Within DFT-HSE06, LaGaOS2 (Pca21) is found to have a calculated band gap of 3.57 eV. In the lab, LaGaOS2 (Pbcm) shows a band gap of 3.0 eV (diffuse reflectance).

Within DFT-r2SCAN, PdCu4Au (P21/m) is found to have a states at the Fermi level per eV per atom of its element (Pd 4d) of 0.22, a states at the Fermi level per eV per atom of its element (Cu 3d) of 0.099 and a states at the Fermi level per eV per atom of its element (Au 5d) of 0.066.